As2BeK3Rb [R3m], in the K3RbBeP2 lattice / HSE06 / theoretical bandgap energy: 1.72 eV
In2S5SeY2 [P1] / r2SCAN / theoretical bandgap energy: 1.88 eV
AlN3Y2 [Immm] / optB86b-vdW / theoretical bandgap energy: 0.68 eV
Ge4Si3Zr [R3m] / r2SCAN / theoretical bandgap energy: 0.30 eV
NNi3Sn [Pm-3m], ε_biax = -1.5% in the (111) plane / HISS / theoretical bandgap energy: 0.00 eV
NbO4Sb [Cmc21], +1.6% biaxial strain in (001), no Poisson relaxation / HSE06 / theoretical bandgap energy: 3.35 eV [measured: unstrained NbO4Sb (Pna21): band gap 3.12 eV (powder)]
Cs3La3S4Te2 [P1] / TM / theoretical bandgap energy: 2.15 eV
Cd2MgSe3 [Cmc21] / B3LYP / theoretical bandgap energy: 2.56 eV
Ir3NbW2 [P4/mmm] / HSE06 / theoretical bandgap energy: 0.00 eV
C2HfSi [Pmn21] / optB88-vdW / theoretical bandgap energy: 0.00 eV
BaZn2GeAl [I4mm] / HSE06 / theoretical bandgap energy: 0.00 eV
Al2IrRu3Ti2 [I-4m2] / HSE06 / theoretical bandgap energy: 0.00 eV
Ga2InP2Sb [Imm2], uniaxial strain ∥ [010]: -2.25%, transverse dimensions constant / TASK / theoretical bandgap energy: 1.13 eV
BrClCuLi4P [Imm2] / r2SCAN / theoretical bandgap energy: 1.28 eV
O6Ti2Zr [Cm], under an applied pressure of 7.5 GPa / HSE06 / theoretical bandgap energy: 4.80 eV
Li3Ni [P4/mmm], in the NiAu3 lattice / HSE06 / theoretical bandgap energy: 0.00 eV
Hf2TiN3 [Immm] / SG4 / theoretical bandgap energy: 0.00 eV
Rh [P63/mmc], +2% biaxial strain in the (0001) plane / LDA / theoretical bandgap energy: 0.00 eV [measured: unstrained Rh (Fm-3m): band gap 0 eV (a metal, no gap)]
AgCuInPd [P4mm], in the PdAuAgCu lattice / optB88-vdW / theoretical bandgap energy: 0.00 eV
InS [Pnnm], -0.5% biaxial strain in the (100) plane / LDA / theoretical bandgap energy: 1.32 eV [measured: unstrained InS (β, orthorhombic, Pnnm): band gap 2.07 eV (indirect)]
Al2SSe2 [Imm2] / evGW@r²SCAN / theoretical bandgap energy: 4.07 eV
B3N5Sc2 [Imm2] / optB88-vdW / theoretical bandgap energy: 0.00 eV
Hg3SSeTe [Cm], on the lattice of Cd3SSeTe / mBEEF / theoretical bandgap energy: 0.00 eV
AlCu2GaS4 [I-4] / ωB97X / theoretical bandgap energy: 7.37 eV
Heusler Co2SnTi [Fm-3m] / HSE12 (remark: doubtful) / theoretical bandgap energy: 0.00 eV
3R-WSe2 [R3m] / HSE06 / theoretical bandgap energy: 1.49 eV [measured: WSe2 (2H): band gap 1.2 eV (indirect, bulk, approximate)]
stannite Cu2HgSe4Sn [I-42m], +1.5% [110] uniaxial strain / HSE06 / theoretical bandgap energy: 0.28 eV [measured: unstrained Cu2HgSe4Sn (stannite, I-42m): band gap 0.17 eV (300 K, direct)]
AsGaS4 [I-4], under an applied pressure of 4.5 GPa / HSE06 / theoretical bandgap energy: 2.34 eV
Ni2P2Y [P-3m1] / M06-SX / theoretical bandgap energy: 0.00 eV
LuNbO8Si2 [I-4m2] / HSE06 / theoretical bandgap energy: 4.32 eV
La4As [Pm-3m] / HSE06 / theoretical bandgap energy: 0.00 eV
GaAl2Sb3 [I-4m2], at 0.5 GPa / HSE06 / theoretical bandgap energy: 1.42 eV